Na3In2P3 (Cmc21): calculated and measured properties

### Band gap
| source | value | notes |
|---|---|---|
| r²SCAN+rVV10 | 1.12 eV | calculated |
| HSE06 | 1.39 eV | calculated |
| lab | 1.27 eV | powder, UV-Vis reflectance |